Calculated properties

fluorite CdF2 (No. 225)
functional: PBE
volume: 13.7 Å3/atom
lab value: volume = 13.03 Å³/atom (diffraction)